First-principles data

GGA-PBEsol predicts that In2BSb3 [P3m1] has a formation energy of 0.3 eV per atom.
r2SCAN+D3(BJ) predicts that Ca4Sr2TeSe5 [C2] has a volume of 28 Å³ per atom.
HSE06 predicts that PtLi2Na2O4 [C2/m] has a theoretical band gap of 3.3 eV.
MACE-MPA-0 (machine-learned potential) gives ilmenite-type calcium metastannate a volume of 14 Å³ per atom. Experimentally, it has a volume of 13.29 Å³/atom (diffraction).
GGA-PBEsol gives Ti3ZrC4 [Cmmm] a volume of 11 Å³ per atom.
GGA-PBEsol predicts that Pb4SnS3Se2 [Imm2] (-1% biaxial strain in the (100) plane) has an energy relative to the unstrained cell of 1.792 meV/atom and a mean in-plane stress, positive in tension of -1.103 GPa.
TM gives CuY2La [P4/mmm] a volume of 27 Å³ per atom.
CAM-B3LYP gives InTlCl2F4 [C2/m] a theoretical band gap of 5.4 eV.
HSE06 predicts that AgNi [Pm-3m] has a theoretical band gap of 0.0 eV.
vdW-DF-C09 gives V2PtS4Se2 [C2/m] a density of states within about 0.2 eV of the Fermi level of 0.221 states/eV per atom.
HSE06 gives TaWNb [Amm2] a volume of 17 Å³ per atom.
r²SCAN predicts that Ag3Fr2Cl5 [C2/m] (fixed Fr2Na3Cl5 cell) has a theoretical smallest direct gap of 2.600 eV.
SevenNet-0 (machine-learned potential) predicts that Zn3CaO4 [Amm2] (remark: without LO-TO splitting) has a highest zone-center phonon frequency of 556 cm⁻¹.
GGA-PBEsol predicts that BaCuScSe3 [P21/m] has a mean distance from the Sc site to its 6 nearest neighbours of 2.706 Å.
r²SCAN predicts that YNaSTe [R3m] (on the lattice of YInSTe) has a theoretical smallest direct gap of 2.180 eV.
r²SCAN gives InLaZn2Si [I4mm] a resistivity times mean free path, ρλ (along c) of 45.94 10⁻¹⁶ Ω m².